Computed values

Formula, Space group, Case, Method, Remark, Volume [Å³ per atom], measured
cubic lanthanum aluminium oxide, -, -0.5% biaxial strain in the (001) plane, LAK, -, 11.0, unstrained LaAlO3 (Pm-3m): volume = 11.08 Å³/atom (diffraction)
Cu12Sn3Sb, Pmm2, +0.75% biaxial strain in the (001) plane, r²SCAN, -, 14.2, -
rhombohedral WZrN2, R-3m, -, PW91, -, 11.1, -
tetragonal PtGd2BaO5, P4/mbm, -, PBE+U, -, 14.8, volume = 14.40 Å³/atom (diffraction)
hexagonal lithium iron dioxide, P63mc, +0.75% biaxial strain in the (0001) plane, GGA-PBE, not the ground state, 9.5, -
orthorhombic ordered Hf0.6Ti0.4N, Immm, -, GGA-PBEsol, -, 10.6, -
Mo4GaS8, F-43m, -, GGA-PBEsol, -, 17.4, volume = 17.77 Å³/atom (diffraction)
FePtNi6, P4/mmm, -4.5% biaxial strain in the (001) plane, GGA-PBEsol, -, 10.7, -
tetragonal Ti2PbSrO6, I4mm, +0.75% uniaxial strain along [100], GGA-PBE, -, 13.0, -
rock salt zirconium(III) nitride, Fm-3m, -, DFT-LDA, -, 11.6, volume = 11.99 Å³/atom (diffraction)
tetragonal TaLaPb2O6, P4/mmm, -, r²SCAN, -, 16.2, -
Hg4SSeTe2, P3m1, +1.6% uniaxial strain along [0001], GGA-PBE, -, 33.1, -
cubic aluminium trifluoride, -, +2% biaxial strain in the (001) plane, r²SCAN, -, 12.0, unstrained AlF3 (R-3c): volume = 10.92 Å³/atom (diffraction)
Cr3SnO8, C2/m, +0.75% biaxial strain in the (001) plane, MACE-MPA-0 (machine-learned potential), -, 10.8, -
orthorhombic MoIrO5, Amm2, -2.4% biaxial strain in the (001) plane, r²SCAN, -, 12.6, -
CoAl, Pmm2, -0.75% uniaxial strain along [001], EAM (force field), doubtful: it relaxed to a cell whose proportions differ from the given one's by over 8%, 11.9, -